formula; space group; system; functional; remark; result; experiment
La2Co4B2SiGe; Amm2; -; SOGGA; -; "D(E) averaged from about 0.4 eV below to about 0.4 eV above EF 0.559 states/eV per atom; ΔE_mix vs. I4mm LaCo2BGe and I4mm LaCo2BSi 1.386 meV/atom"; -
tetragonal perovskite SrRuO3; I4/mcm; uniaxial [001] strain of -1%; DFT (r2SCAN); -; calculated electronic band gap 0.00 eV; unstrained SrRuO3 (Pnma): band gap 0 eV (a metal, no gap)
AgCu3Al2; Cmmm; -; DFT-PBEsol; -; lowest optical-branch frequency at the BZ center (negative for an imaginary mode) 99.27 cm⁻¹; -
rhombohedral ordered Ba0.5Sr0.5TeO4; R-3; -; DFT (r2SCAN); -; V/N 17.0 Å3/atom; -
cubic Cs2Te; Fm-3m; -; revM11; -; calculated smallest direct gap 5.913 eV; Cs2Te (Pnma): band gap 3.2 eV (p-type)
tetragonal SrRuGe3; I4mm; -; AM05; -; enthalpy of formation -0.42 eV per atom; -
VAu3Cu2; P4/mmm; -; PET-MAD-S 1.6 (machine-learned potential); not the ground state; V/N 14.8 Å3/atom; -
tetragonal Zn2LaSi2; P4/mmm; -; LAK; -; V/N 19.2 Å3/atom; -
tetragonal Mo6IrAl; P4/mmm; -; DFT (r2SCAN); -; "crystallographic density Dx 10.82 g/cc; average distance from each atom to its closest neighbor 2.711 Å; a-axis length 4.260 Å; length of lattice vector c 6.723 Å; mean Al-site bond distance (CN = 12) 2.810 Å"; -
Zr6AlO; R-3; -; DFT-PBEsol; -; "stiffness matrix element C33 207.8 GPa; stiffness matrix element C44 34.05 GPa; Hill-averaged Poisson ratio 0.343; aggregate compressional wave velocity VP 5.152 km s⁻¹; polycrystalline shear wave velocity 2.518 km s⁻¹; Debye temperature from elastic wave velocities 314.7 K"; -
ScTiN; P-6m2; on the lattice of ScZrN; HSE12s; without LO-TO splitting; highest optical phonon frequency at Γ 570 cm⁻¹; -
rhombohedral Mg7S2Se3Te2; R3m; biaxially strained by +2% in the (0001) plane, cell otherwise fixed; DFT-PBEsol; -; "total energy per atom referenced to zero strain 6.753 meV/atom; direction-averaged in-plane stress σip (positive for tension) 1.929 GPa"; -
tetragonal Mg2AuSn; P4/mmm; -; DFT (LDA); -; enthalpy of formation -0.40 eV per atom; -
orthorhombic ordered Ta0.5Nb0.5B2; Pmma; SL with (m, n) = (2, 2); DFT (r2SCAN); -; D(E) averaged from about 0.4 eV below to about 0.4 eV above EF 0.309 states/eV per atom; -
tetragonal PdAuSn; I4mm; at the lattice parameters of AgAuSn; DFT (r2SCAN); -; out-of-plane (c-axis) ρλ product 12.04 10⁻¹⁶ Ω m²; -
hexagonal KCuSe; P-6m2; -; SevenNet-l3i5 (machine-learned potential); -; V/N 25.2 Å3/atom; KCuSe (P63/mmc): volume 24.06 Å³/atom (diffraction)
trigonal Hf2VSSe5; P3m1; -; hybrid DFT (HSE06); -; largest on-site spin moment 1.350 μB; -
trigonal VMo2S5Se; P3m1; at the lattice parameters of WMo2S5Se; DFT-PBEsol; -; "D(E) averaged from about 0.2 eV below to about 0.2 eV above EF 0.220 states/eV per atom; spin polarisation near the Fermi level -39.88 %; largest on-site spin moment 0.873 μB"; -
tetragonal Li2BaAsP; I4mm; -; DFT-PBEsol; -; bulk modulus 44 GPa; -
rhombohedral ZnSiN2; R-3m; -; AM05; -; calculated smallest direct gap 2.835 eV; -
Rh2Ga2Ge; P-3m1; -; MACE-MPA-0 (machine-learned potential); -; "arithmetic mean of the Voigt and Reuss shear moduli 47.62 GPa; Hill Young's modulus EH 128.5 GPa; stiffness matrix element C11 198.3 GPa; stiffness matrix element C12 109.1 GPa; stiffness matrix element C13 110.9 GPa; stiffness matrix element C33 220.0 GPa"; -
triclinic ordered LiCaBr2.5Cl0.5; P1; -; DD-PBE0; -; calculated electronic band gap 7.34 eV; -
trigonal ordered Mg0.5Zn0.5O; P3m1; uniaxial [0001] strain of +1.5%; DFT-PBEsol; -; calculated electronic band gap 1.70 eV; Mg0.5Zn0.5O (alloy): band gap 4.5 eV (film)
tetragonal ScAuAg; I4mm; uniaxial [110] strain of -2%; DFT (r2SCAN); -; "D(E) averaged from about 0.2 eV below to about 0.2 eV above EF 0.341 states/eV per atom; mean magnitude of the group velocity on the Fermi surface 5.795 10⁵ m/s; total energy per atom referenced to zero strain 4.242 meV/atom; σ (uniaxial, tension positive) -3.742 GPa"; -
orthorhombic ordered In0.8Al0.2P0.8As0.2; Imm2; -; DFT (LDA); -; orientationally averaged effective hole mass (harmonic average) 0.119 mₑ; -
trigonal ordered SnSSe0.5Te0.5; P3m1; -; LDA (VWN); -; D(E) averaged from about 0.2 eV below to about 0.2 eV above EF 0.234 states/eV per atom; -
orthorhombic TiPtPd2; Cmcm; -; SOGGA11; -; D(E) averaged from about 0.2 eV below to about 0.2 eV above EF 0.359 states/eV per atom; -
Cs2Be2PAs; P-6m2; -; hybrid DFT (HSE06); -; calculated smallest direct gap 1.405 eV; -
Ba2HfS2Se2; I4/mmm; +1.2% biaxial strain in the (001) plane; rVV10+SOC; -; V/N 29.8 Å3/atom; -
orthorhombic ordered CaSe0.8Te0.2; Immm; -; DFT-PBEsol; -; "orientationally averaged effective hole mass (harmonic average) 0.386 mₑ; arithmetic mean of the Voigt and Reuss shear moduli 32.34 GPa; Hill Young's modulus EH 79.55 GPa; Hill-averaged Poisson ratio 0.230; aggregate compressional wave velocity VP 4.775 km s⁻¹"; -
orthorhombic B3N2P; Imm2; -1.5% biaxial strain parallel to (100); PET-MAD-S 1.6 (machine-learned potential); -; "mean phonon thermal conductivity κph at a temperature of 300 K 150.3 W/mK; average lattice thermal conductivity of the isotopically pure crystal at 300 K 166.5 W/mK"; -
hexagonal ZnAu2Al; P63/mmc; -; PET-OMat-S (machine-learned potential); -; enthalpy of formation -0.26 eV per atom; -